DFT results

[PBEsol] ordered In0.125Ga0.75Al0.125N (Pm), neutral nitrogen vacancy (site 8 of 8), calculated in a cell of 32 atoms: calculated maximum bandgap in the neighbourhood of the Fermi energy = 1.524 eV, calculated HOMO-LUMO gap = 0.000 eV
[HSE06@PBE] Br2Pb (P3m1), nanosheet, 4 monolayers (remark: doubtful): electron affinity = 4.01 eV
[r2SCAN+rVV10] CdCl2-type Cl2Co (R-3m), nanosheet, 1L: calculated bandgap = 1.53 eV; vs observed: Cl2Co (R-3m): band gap = 3.9 eV (film, 1 layer, scanning tunnelling spectroscopy at low temperature)
[PBEsol] NbReSi4 (100) surface (C2/m), 11.9-Å-thick slab: work function φ = 4.99 eV
[LDA] Bi3Ge4SbSe10 (Pm) (remark: doubtful: it includes the strain energy of another functional's geometry): formation energy per atom = -0.23 eV per atom
[r2SCAN] ordered In0.25Sc0.75N (Pmm2), neutral indium vacancy, calculated in a cell of 32 atoms: average outward relaxation of the first-neighbor shell around the defect = 0.130 Å, largest host-atom relaxation distance = 0.204 Å
[PBE+D3(BJ)] HfS8Sn3 (C2/m), nanosheet, 2 monolayers: electron affinity = 5.76 eV
[PBE] velikite (Cu2HgS4Sn), bismuth dopant on a tin site, 1 in every 4 substituted: cell length a = 5.656 Å, unit cell dimension c = 11.16 Å, average nearest-neighbor distance at the 4-coordinate dopant site = 2.669 Å, change in average atomic volume = 1.437 %
[MACE-MPA-0 (machine-learned potential)] CoGeNiSi (Pmc2_1) (remark: without LO-TO splitting): top zone-centre optical mode = 340 cm-1
[MACE-MPA-0 (machine-learned potential)] MnCoAs (P-62m): G_VRH = 58.66 GPa, VRH Young's modulus = 154.4 GPa, C11 = 229.2 GPa, C12 = 96.55 GPa, C13 = 102.3 GPa, C33 = 198.6 GPa
[MACE-MPA-0 (machine-learned potential)] BiPdPt3Sb7 (R3): formation energy per atom = -0.41 eV per atom
[LDA] HO2Sc (Cmc2_1), nanosheet, 1L: ionization energy = 5.42 eV
[revTPSS] Ge2O6PbSr (P4/mmm) (remark: doubtful: it includes the strain energy of another functional's geometry): formation energy per atom = -1.87 eV per atom
[PET-OMAD-S (machine-learned potential)] MoTa3 (Fm-3m): ΔE_mix vs. Im-3m Mo and Im-3m Ta = -63.88 meV/atom
[LDA] GeSc (001) surface (Cmcm), 11.2-Å-thick slab: electronic density of states near the Fermi level (within about 0.2 eV) = 0.556 states/eV per atom
[PBEsol] Cd3ZnSe4 (Cm): CBM effective mass = 0.06 m_0
[PBEsol+D3(BJ)-ATM] Ru (Fm-3m): electronic density of states near the Fermi level (within about 0.4 eV) = 1.035 states/eV per atom, G_VRH = 215.0 GPa, VRH Young's modulus = 537.6 GPa, C11 = 542.5 GPa, C12 = 267.2 GPa, C44 = 289.9 GPa; vs observed: Ru (P63/mmc): shear modulus = 175 GPa (298 K); Ru (hcp, P63/mmc): Young's modulus = 414 GPa (293 K, static)
[PBE] CuNiRu (110) surface (I4mm), 7.3-Å-thick slab: surface energy σ = 2.18 J m⁻²
[PBEsol] AlAsPTl (11-20) surface (P3m1), 4.1-Å-thick slab: calculated bandgap = 1.74 eV
[PBEsol] GeHfO10W2 (Pmm2): atomic volume = 12.6 Å3/atom
[r2SCAN] Mo6C5 (C2/m), (110) surface, 4.4 Å film: surface energy σ = 2.26 J m⁻²
[PBE] willemite-II N4Si3 (I-43d), neutral silicon antisite on the nitrogen site, calculated in a cell of 28 atoms: net μ_spin per cell = 1 μB, highest spin moment of any atom = 0.178 μB
[optB88-vdW] ordered PtS0.4Se1.6 (C2/m), nanosheet, 2 monolayers: ionization energy = 5.21 eV
[PBEsol] tetragonal CaO3Ti (I4/mcm): formation energy per atom = -3.27 eV per atom; vs observed: CaO3Ti (Pnma): formation enthalpy = -1660.6 kJ/mol (298 K)